Calculated properties

NaLi2MoF6 (R-3), -1.5% [0001] uniaxial strain | optB88-vdW | net magnetic moment 0.3 μB per atom
MnZn3Te4 (P-42m), ε_biax = -1.6% in the (110) plane | revM11 | net magnetic moment 0.0 μB per atom
CdMnSn (P4/nmm) | optB86b-vdW (remark: not the ground state) | net magnetic moment 0.0 μB per atom
VFeCoGe (F-43m) | DFT (PBEsol) | net magnetic moment 0.5 μB per atom [measured: VFeCoGe (alloy, Im-3m): saturation moment per atom 0.4481 μB (100 K, magnetization isotherm to 3 T)]
NbVF6 (I4/mmm), +4.5% equibiaxial strain in (001), other strain components zero | v2-sregTM | net magnetic moment 0.0 μB per atom
CoNiAgIr (Pmm2), +0.5% [010] uniaxial strain | HSE06 hybrid DFT | net magnetic moment 1.1 μB per atom
Gd3ScC (Pm-3m) | TM | net magnetic moment 4.7 μB per atom
CrPd4Au (Pmmm) | HSE06 hybrid DFT | net magnetic moment 0.7 μB per atom
Ag2CdVTe4 (I-42m), -0.5% [001] uniaxial strain | HSE06 hybrid DFT | net magnetic moment 0.1 μB per atom
Fe5S4 (I4/m) | DFT (PBEsol) | net magnetic moment 0.5 μB per atom
cubic perovskite CaFeO3 (Pm-3m) | optB88-vdW | net magnetic moment 0.7 μB per atom
rutile VO2 (P42/mnm), +2% [110] uniaxial strain | HSE06 hybrid DFT | net magnetic moment 0.3 μB per atom
MoNiRu (P-6m2), cell parameters taken from MoNiCu | DFT (PBEsol) | net magnetic moment 0.0 μB per atom
FeTe (Fm-3m) | r2SCAN meta-GGA (remark: not the ground state) | net magnetic moment 1.8 μB per atom
NiCu (Pmmn) | MVS | net magnetic moment 0.3 μB per atom
Sr2RuInO6 (Fm-3m) | WC (remark: not the ground state) | net magnetic moment 0.3 μB per atom
LiNi2IO6 (R3) | r2SCAN+rVV10 | net magnetic moment 0.0 μB per atom
CaLa2VO6 (R-3) | M06-SX | net magnetic moment 0.1 μB per atom
CrGeS2 (R-3m) | r2SCAN meta-GGA (remark: not the ground state) | net magnetic moment 0.7 μB per atom
NiO (R-3m) | HSE06 hybrid DFT | net magnetic moment 0.0 μB per atom
VPt2Al (Fm-3m), cell parameters taken from VNi2Al | LDA (VWN) | net magnetic moment 0.0 μB per atom
VRuPtAu (Pmmm) | DFT (PBEsol) | net magnetic moment 0.1 μB per atom
TlMnF6 (R-3) | HSE06 hybrid DFT | net magnetic moment 0.5 μB per atom
Mn8N (Fm-3m) | optB86b-vdW (remark: doubtful: the result may owe much to the strain of another method's geometry) | net magnetic moment 2.7 μB per atom
LiCeS2 (R-3m) | PBEsol+SOC | net magnetic moment 0.2 μB per atom
Rb2VCl3F (Immm), +2.4% [001] uniaxial strain | r2SCAN+D3(BJ) (remark: not the ground state) | net magnetic moment 0.4 μB per atom
CsOsF6 (R-3m) | rSCAN | net magnetic moment 0.4 μB per atom
Pb4ZnCuO6 (C2/m) | optB86b-vdW | net magnetic moment 0.1 μB per atom
Cd2Mn5Te7 (R3m), cell parameters taken from Cd2Zn5Te7 | HSE06 hybrid DFT | net magnetic moment 1.8 μB per atom
Er2In2S (R-3m) | DFT (PBEsol) | net magnetic moment 1.0 μB per atom
Sc2ZrTiAg8 (I4/mmm) | DFT (PBEsol) | net magnetic moment 0.1 μB per atom
TiVRu2Si4 (P4/mmm), on the lattice of TiVNi2Si4 | HSE06 hybrid DFT | net magnetic moment 0.2 μB per atom